orthorhombic Rb10Li4Fe5O20 (space group Cmc2_1, #36) by r2SCAN+U (remark: the magnetic order is undecided) → highest magnetic moment on any atom 2.34 Bohr magnetons, μ_0M_s 0.25 T
orthorhombic Mn2CoNi (space group Imm2, #44) by r2SCAN → highest magnetic moment on any atom 3.49 Bohr magnetons, μ_0M_s 0.00 T, magnitude of the spin polarisation of the Fermi-level density of states 0.0 %, ferromagnetic stabilization energy relative to the lowest competing magnetic order -27 meV per magnetic atom
BaTcO3 (space group Pm-3m) by r2SCAN → highest magnetic moment on any atom 1.49 Bohr magnetons, μ_0M_s 0.00 T, ferromagnetic stabilization energy relative to the lowest competing magnetic order -411 meV per magnetic atom
KCr2F6 (space group Fm-3m) by r2SCAN → highest magnetic moment on any atom 2.86 Bohr magnetons, μ_0M_s 0.65 T, magnitude of the spin polarisation of the Fermi-level density of states 100 %, ferromagnetic stabilization energy relative to the lowest competing magnetic order 11.7 meV per magnetic atom
rhombohedral cobaltic sulfide (space group R3, #146) by r2SCAN → highest magnetic moment on any atom 1.88 Bohr magnetons, μ_0M_s 0.14 T, magnitude of the spin polarisation of the Fermi-level density of states 79 %, ferromagnetic stabilization energy relative to the lowest competing magnetic order 24.3 meV per magnetic atom
tetragonal BaCrCl4 (space group I4/mcm, #140) by r2SCAN+U+rVV10 → highest magnetic moment on any atom 3.43 Bohr magnetons, μ_0M_s 0.00 T, ferromagnetic stabilization energy relative to the lowest competing magnetic order -6 meV per magnetic atom
tetragonal Sr2FeOsO6 (space group P4/mmm, #123) by r2SCAN+U → highest magnetic moment on any atom 3.87 Bohr magnetons, μ_0M_s 0.00 T, ferromagnetic stabilization energy relative to the lowest competing magnetic order -219.8 meV per magnetic atom
hexagonal Ca3ReN3 (space group P6_3/m, #176) by r2SCAN → highest magnetic moment on any atom 0.39 Bohr magnetons, μ_0M_s 0.19 T, magnitude of the spin polarisation of the Fermi-level density of states 94 %, ferromagnetic stabilization energy relative to the lowest competing magnetic order 52 meV per magnetic atom
LuFeGa (space group Ama2) by r2SCAN → highest magnetic moment on any atom 2.55 Bohr magnetons, μ_0M_s 0.00 T, magnitude of the spin polarisation of the Fermi-level density of states 0.0 %, ferromagnetic stabilization energy relative to the lowest competing magnetic order -4 meV per magnetic atom
monoclinic Tl2CoF4 (space group C2/m, #12) by r2SCAN+U → highest magnetic moment on any atom 2.62 Bohr magnetons, μ_0M_s 0.00 T, ferromagnetic stabilization energy relative to the lowest competing magnetic order -31 meV per magnetic atom
Fe2Co2RhIr3 (space group R3m) by r2SCAN → highest magnetic moment on any atom 3.31 Bohr magnetons, μ_0M_s 1.66 T, magnitude of the spin polarisation of the Fermi-level density of states 67 %, ferromagnetic stabilization energy relative to the lowest competing magnetic order 37 meV per magnetic atom
tetragonal MnFe2O3 (space group P-4m2, #115) by r2SCAN+U → highest magnetic moment on any atom 3.94 Bohr magnetons, μ_0M_s 0.00 T, ferromagnetic stabilization energy relative to the lowest competing magnetic order -110.5 meV per magnetic atom
cubic Y3Mg (space group Pm-3m, #221) by r2SCAN → highest magnetic moment on any atom 0.42 Bohr magnetons, μ_0M_s 0.20 T, magnitude of the spin polarisation of the Fermi-level density of states 2 %, ferromagnetic stabilization energy relative to the lowest competing magnetic order 10 meV per magnetic atom
tetragonal bilayer Ruddlesden–Popper LNO327 by r2SCAN → highest magnetic moment on any atom 1.22 Bohr magnetons, μ_0M_s 0.00 T, magnitude of the spin polarisation of the Fermi-level density of states 0.0 %, ferromagnetic stabilization energy relative to the lowest competing magnetic order -31 meV per magnetic atom; vs experiment: La3Ni2O7 (Cmcm): ordered moment 0.66 μB (powder, for Ni, 4 K, muon spin rotation)
monoclinic Be6Fe2O9 (space group Cm, #8) by r2SCAN+U → highest magnetic moment on any atom 3.57 Bohr magnetons, μ_0M_s 0.00 T, ferromagnetic stabilization energy relative to the lowest competing magnetic order -330.5 meV per magnetic atom
tetragonal BaVN2 (space group P4/nmm, #129) by r2SCAN → highest magnetic moment on any atom 0.73 Bohr magnetons
tetragonal CrMoH2Cl4 (space group P4/m, #83) by r2SCAN+U → highest magnetic moment on any atom 2.31 Bohr magnetons, μ_0M_s 0.00 T, ferromagnetic stabilization energy relative to the lowest competing magnetic order -48 meV per magnetic atom
monoclinic RbReF5 (space group C2/m, #12) by r2SCAN → highest magnetic moment on any atom 1.41 Bohr magnetons, μ_0M_s 0.00 T, ferromagnetic stabilization energy relative to the lowest competing magnetic order -66 meV per magnetic atom
orthorhombic BeNiMnO4 (space group Pnma, #62) by r2SCAN+U → highest magnetic moment on any atom 2.63 Bohr magnetons, μ_0M_s 0.19 T, ferromagnetic stabilization energy relative to the lowest competing magnetic order -45 meV per magnetic atom
cubic EuPtBi (space group F-43m, #216) by r2SCAN+rVV10 → highest magnetic moment on any atom 6.61 Bohr magnetons, μ_0M_s 0.00 T, magnitude of the spin polarisation of the Fermi-level density of states 0.0 %, ferromagnetic stabilization energy relative to the lowest competing magnetic order -20 meV per magnetic atom
tetragonal La3CoN5 (space group I4/mcm, #140) by r2SCAN → highest magnetic moment on any atom 0.44 Bohr magnetons, μ_0M_s 0.09 T, magnitude of the spin polarisation of the Fermi-level density of states 79 %, ferromagnetic stabilization energy relative to the lowest competing magnetic order 7.9 meV per magnetic atom
rhombohedral Ag2RuNbO6 (space group R-3, #148) by r2SCAN → highest magnetic moment on any atom 1.36 Bohr magnetons, ferromagnetic stabilization energy relative to the lowest competing magnetic order -150 meV per magnetic atom
tetragonal K4Tc2NCl9 (space group P4/mmm, #123) by r2SCAN+rVV10 → highest magnetic moment on any atom 0.72 Bohr magnetons, μ_0M_s 0.00 T, ferromagnetic stabilization energy relative to the lowest competing magnetic order -58 meV per magnetic atom
rhombohedral Fe3RuSi4 (space group R3, #146) by r2SCAN → highest magnetic moment on any atom 1.55 Bohr magnetons, μ_0M_s 0.51 T, magnitude of the spin polarisation of the Fermi-level density of states 81 %, ferromagnetic stabilization energy relative to the lowest competing magnetic order 8 meV per magnetic atom